DFT results

| compound | symmetry | case | expt. | theory | cell volume per atom [Å³/atom] |
|---|---|---|---|---|---|
| Nb2MnRu | Fm-3m | - | - | PET-OMat-S (machine-learned potential) | 15.4 |
| NbVB$_{2}$ | Pmc2$_{1}$, orthorhombic | - | - | SG4 | 10.1 |
| CsO$_{4}$I | F-43m, cubic | - | CsO4I (Pnma): volume 21.20 Å³/atom (diffraction) | r²SCAN-L | 24.4 |
| Nb5WC3 | P3m1 | - | - | r2SCAN | 13.8 |
| ZrHf2NbN4 | P4/mmm | - | - | SevenNet-0 (machine-learned potential) | 11.7 |
| Zr$_{2}$Ir$_{3}$Cd$_{2}$ | R-3m, rhombohedral | uniaxial strain ε = +1.2% along [1-100] | - | HSEsol | 18.4 |
| Ca$_{3}$Cd | Pm-3m, cubic | - | - | HISS | 35.7 |
| layered LiNbO$_{2}$ | - | uniaxial strain ε = +2% along [11-20] | unstrained LiNbO2 (P63/mmc): volume 9.66 Å³/atom (diffraction) | optPBE-vdW | 9.9 |
| Mn | R-3m, rhombohedral | at 5 gigapascals | Mn (I-43m) at ambient pressure: volume 12.20 Å³/atom (diffraction) | MEAM (force field) | 12.1 |
| CdZn2Te3 | Cc | +0.75% biaxial strain in the (001) plane | - | r2SCAN | 30.9 |
| In$_{2}$AlBAs$_{4}$ | Amm2, orthorhombic | +2.25% equibiaxial strain in (001) | - | PBEsol | 23.2 |
| CaGa$_{2}$O$_{4}$ | Cmcm, orthorhombic | - | CaGa2O4 (P21/c): volume 13.29 Å³/atom (diffraction) | MACE-MPA-0 (machine-learned potential) | 10.8 |
| InSbSeTe$_{2}$ | C2/m, monoclinic | - | - | r²SCAN+D3(BJ) | 30.4 |
| ordered Mg$_{0.25}$Zn$_{0.75}$O | I-42m, tetragonal | uniaxial strain ε = -0.5% along [100] | - | PBEsol | 11.8 |
| MgBi$_{2}$O$_{6}$ | P4$_{2}$/mnm, tetragonal | +0.5% equibiaxial strain in (001) | - | PET-OMat-S (machine-learned potential) | 13.5 |
| Na$_{2}$CaCl$_{4}$ | C2/m, monoclinic | - | - | vdW-DF3-opt2 | 25.3 |
| two-layer pseudowollastonite (CaSiO$_{3}$) | - | - | volume 13.27 Å³/atom (diffraction) | rigid-ion Morse (force field) | 13.5 |
| MgCd$_{5}$S$_{6}$ | Cm, monoclinic | - | - | r²SCAN+rVV10 | 24.6 |
| ordered Sc$_{0.25}$In$_{0.5}$Al$_{0.25}$N | Cmmm, orthorhombic | at 6 gigapascals | - | MACE-MPA-0 (machine-learned potential) | 11.2 |
| Th2As2Se | P-3m1 | - | - | PBEsol | 26.6 |
| half-Heusler LiMgBi | - | - | - | PBEsol | 25.6 |
| Pb$_{2}$InO$_{3}$F | P4/nmm, tetragonal | - | - | r2SCAN | 16.1 |
| ordered AgGaS$_{0.5}$Se$_{1.5}$ | C2, monoclinic | - | - | r2SCAN | 23.9 |
| ReIr3 | P63/mmc | - | - | PET-OMat-S (machine-learned potential) | 14.6 |
| ScYPt2 | Amm2 | - | - | PBEsol | 19.9 |
| CaZnGa$_{2}$Al | I-4m2, tetragonal | +1.5% equibiaxial strain in (001) | - | r2SCAN | 19.5 |
| AgAlTe$_{2}$ | P3m1, trigonal | - | AgAlTe2 (I-42d): volume 29.31 Å³/atom (diffraction) | r2SCAN | 27.0 |
| ordered Hg$_{0.25}$Cd$_{0.75}$Se$_{0.25}$Te$_{0.75}$ | R3m, rhombohedral | - | - | r2SCAN | 33.8 |
| chalcopyrite ZnSnAs$_{2}$ | I-42d, tetragonal | - | volume 25.04 Å³/atom (diffraction) | optPBE-vdW | 26.7 |
| Cu$_{3}$Co | R-3m, rhombohedral | - | - | r2SCAN | 11.5 |
| In$_{6}$PAs$_{3}$Sb$_{2}$ | P3m1, trigonal | - | - | PET-OMat-S (machine-learned potential) | 31.4 |
| WPd4 | I4/m | - | - | EAM (force field) | 15.5 |